Simulation summary

When Ba2ZrTiO6 (space group P4/mmm) is calculated with WC (remark: doubtful: it includes the strain energy of another functional's geometry), the formation energy is -3.27 eV/atom.

We ran LDA on PI3 (space group P63, no. 173) (remark: without LO-TO splitting) and found that its highest zone-center phonon frequency is 279 cm-1.

When HoOs2Sn2 (space group I4/mmm) is calculated with GGA-PBE, the calculated band gap is 0.00 eV.

We ran GGA-PBEsol on Sr2GaVN4 (space group P4mm, no. 99) and found that its lattice constant a is 3.804 Å, its lattice constant c is 7.585 Å, its density is 5.325 g/cm³ and its mean distance to the nearest neighbour is 2.028 Å.

We ran GGA-PBE on HgZnTe2 (space group P3m1) (on the lattice of CdZnTe2) (remark: without LO-TO splitting) and found that its highest zone-center phonon frequency is 164 cm-1.

We ran GGA-PBE on BaCd3Te4 (space group Pm-3m, no. 221) and found that its calculated band gap is 0.00 eV.

When CdHfP2 (space group R3m, no. 160) (at 1 GPa) is calculated with HSE06@PBE, the calculated smallest direct gap is 2.534 eV.

In experiments on Ge (P43212), the volume is 20.45 Å³/atom (diffraction). When Ge (space group P43212, no. 96) is calculated with PET-OMat-S (machine-learned potential), the volume is 21.7 Å³/atom.